First-principles data

Q: What does r2SCAN give for the (101) surface of ErFeIr in Imma?
A: The work function φ is 3.01 eV.

Q: What does r2SCAN give for the (10-1) surface of η6-Cu5Sn4 in C2?
A: The work function φ is 4.39 eV.

Task: estimate the r2SCAN result for the (21-30) surface of SrNi2Pt3 in P6/mmm.
Answer: work function φ 3.78 eV

Task: estimate the r2SCAN+rVV10 result for the (211) surface of B2 ScIr.
Answer: work function φ 3.58 eV

Q: What does r2SCAN+rVV10 give for the (110) surface of Y2CuSb4 in P-4m2?
A: The work function φ is 4.46 eV.

Q: What does r2SCAN give for the (120) surface of V3Si in P42/n?
A: The work function φ is 4.30 eV.
Experiment gives V3Si (A15 (beta-tungsten structure), Pm-3n) a work function of 4.4 eV ((001) face, previous measurement quoted).

Q: What does r2SCAN give for the (02-27) surface of Fe6Co in R-3m?
A: The work function φ is 3.73 eV.

Q: What does r2SCAN give for the (12-32) surface of Hf2AuAl3 in R-3m?
A: The work function φ is 4.06 eV.

Task: estimate the r2SCAN result for the (211) surface of Y2HgTl in Fm-3m.
Answer: work function φ 3.38 eV

Task: estimate the r2SCAN+D4 result for the (10-1) surface of Pr3P2 in C2/m.
Answer: work function φ 3.04 eV

Task: estimate the r2SCAN result for the (221) surface of L12 YPt3.
Answer: work function φ 4.06 eV

Q: What does r2SCAN give for the (221) surface of HoIn in Pm-3m?
A: The work function φ is 3.66 eV.

Task: estimate the r2SCAN result for the (111) surface of KB6 in Pm-3m.
Answer: work function φ 4.49 eV

Task: estimate the r2SCAN result for the (10-11) surface of YNi6Ge4 in R-3m.
Answer: work function φ 3.49 eV

Task: estimate the r2SCAN result for the (021) surface of Pd3P in Pnma.
Answer: work function φ 4.90 eV

Q: What does r2SCAN give for the (411) surface of TaMo4Si3 in I4/mcm?
A: The work function φ is 4.30 eV.